Experimentally, Ga2AlN3 (alloy, P63mc) has a band gap of 4.09 eV (film, photoluminescence peak). PBE0@PBE predicts that Ga2AlN3 (Cc) (-2% biaxial strain in the (001) plane) has a theoretical smallest direct gap of 4.424 eV. PBEsol gives ordered Sc0.5Al0.5N (C2/m, No. 12) (-1.6% biaxial strain in the (010) plane) a volume of 9.6 Å³/atom. PBEsol gives Na2CuF4 (P21/c) (-1.5% biaxial strain in the (100) plane) a magnetic moment of 0.14 μB/atom. PBEsol predicts that PtCoNiSi6 (P3m1, No. 156) has a formation energy of -0.52 eV/atom. In the lab, Li2AgSn (F-43m) shows a = 6.552 Å (diffraction). PBE gives Li2AgSn (F-43m, No. 216) a lattice constant a of 6.591 Å, a density of 5.579 g/cm³ and a mean distance to the nearest neighbour of 2.854 Å. PBEsol gives Ga3As2Sb (Imm2, No. 44) (-0.75% biaxial strain in the (001) plane) (remark: doubtful: the gap is so narrow that the bands may be crossed or inverted) a theoretical band gap of 0.07 eV. PBE gives SrMn5As3 (Cmcm) a formation energy of -0.31 eV/atom. HSE06@PBE predicts that MgCd2HgSe4 (Pmm2, No. 25) (+3% uniaxial strain along [010]) has a theoretical smallest direct gap of 1.197 eV. SevenNet-0 (machine-learned potential) predicts that SrCeO3 (P3m1) (remark: without LO-TO splitting) has a highest zone-center phonon of 514 cm-1. PBEsol gives cubic CaCrO3 (at 2.5 GPa) (remark: doubtful) a spin polarisation near the Fermi level of 83.25 %. PBEsol+D3 predicts that MgZn2Se3 (P3m1, No. 156) has a theoretical band gap of 1.45 eV. PBE gives Sc5AlN6 (P-6m2, No. 187) a hole mass (harmonic mean over directions) of 0.368 m_e.